{"formula": "AgRuF6", "sg": "P42/mcm", "xc": "PBE", "calculated smallest valence-to-conduction band separation at the same k-point [eV]": 1.16}
{"formula": "Cu₂K₂GeS₄", "sg": "P2/c", "xc": "HSE06", "calculated smallest valence-to-conduction band separation at the same k-point [eV]": 2.71}
{"formula": "LiI", "sg": "P6₃mc", "xc": "r2SCAN+rVV10", "average volume per atom [Å³/atom]": 32.1, "experimental value": "LiI (Fm-3m): volume = 27.00 Å³/atom (diffraction)"}
{"formula": "NiPtCl6", "sg": "R3", "xc": "r2SCAN+rVV10", "average volume per atom [Å³/atom]": 22.1}